{"compound": "LiAgO", "space_group": "P4/mmm, tetragonal", "method": "MACE-MPA-0 (machine-learned potential)", "bulk elastic modulus [GPa]": 78}
{"compound": "GeSSe", "space_group": "C2, monoclinic", "system": "ordered C2 structure", "method": "PET-OMAD-S (machine-learned potential)", "V/N [Å³ per atom]": 25.1}
{"compound": "tantalum arsenide", "space_group": "P6_3mc, hexagonal", "method": "HSEsol", "computed bandgap energy [eV]": 0.00}
{"compound": "β-tin silicon", "space_group": "I4_1/amd, tetragonal", "system": "[110] axis strained uniaxially by -1.2%", "method": "DFT (PBE)", "V/N [Å³ per atom]": 15.1, "observed": "unstrained Si (Fd-3m): volume 20.02 Å³/atom (298 K, diffraction)"}
{"compound": "W4BO", "space_group": "I-4m2, tetragonal", "method": "DFT (PBE)", "near-Fermi-level density of states (DOS, window half-width ≈ 0.2 eV) [states/eV per atom]": 0.434}
{"compound": "Ga2CO", "space_group": "R-3m, rhombohedral", "method": "DFT-LDA", "near-Fermi-level density of states (DOS, window half-width ≈ 0.2 eV) [states/eV per atom]": 0.139}
{"compound": "TaSi5C5Sn", "space_group": "P3, trigonal", "system": "[11-20] axis strained uniaxially by -1.5%", "method": "PET-OMat-S (machine-learned potential)", "elastic strain energy [meV atom⁻¹]": 1.983, "uniaxial stress (+ tensile, − compressive) [GPa]": -3.410}
{"compound": "In3GaTeSe3", "space_group": "Pm, monoclinic", "system": "(001) plane strained biaxially by -0.75%", "method": "PBE+D3(BJ)", "computed minimum direct energy gap [eV]": 0.266}
{"compound": "CaSnO2I2", "space_group": "P4mm, tetragonal", "system": "P = 2 GPa", "method": "PBE+D3(BJ)", "lattice parameter a [Å]": 3.807, "cell parameter along the c axis [Å]": 8.811, "density ρ [g/cm³]": 5.780, "mean NN distance [Å]": 2.539, "average Sn-site bond length (4 nearest neighbors) [Å]": 2.105}
{"compound": "Co6PbSb", "space_group": "P4/mmm, tetragonal", "method": "MACE-MPA-0 (machine-learned potential)", "enthalpy of formation [eV per atom]": 0.28}
{"compound": "Ge3Hf3N8", "space_group": "Pm", "method": "WC", "remark": "doubtful", "orientationally averaged effective hole mass (harmonic average) [m₀]": 1.460}
{"compound": "NaBiF2Br2", "space_group": "P4mm", "method": "PBE+D3", "V/N [Å³ per atom]": 19.8}
{"compound": "K4InTaCl12", "space_group": "R-3m, rhombohedral", "system": "(0001) plane strained biaxially by -1.5%", "method": "PET-OMAD-S+D3(BJ) (machine-learned potential)", "V/N [Å³ per atom]": 25.2}
{"compound": "Li2La2V3O10", "space_group": "I4/mmm", "method": "PBE+U", "total magnetic moment per atom [μ_B/atom]": 0.18}
{"compound": "InGaP2", "space_group": "P-4m2", "system": "on the lattice of InGaAs2", "method": "HSE06 hybrid DFT", "computed minimum direct energy gap [eV]": 1.099, "observed": "unstrained InGaP2 (alloy, F-43m): band gap 1.9 eV (295 K)"}
{"compound": "Sb2Te2Se", "system": "free-standing 2D crystal, in-plane strain: +4%, biaxial", "method": "DFT (PBE)", "ionization potential [eV]": 5.05}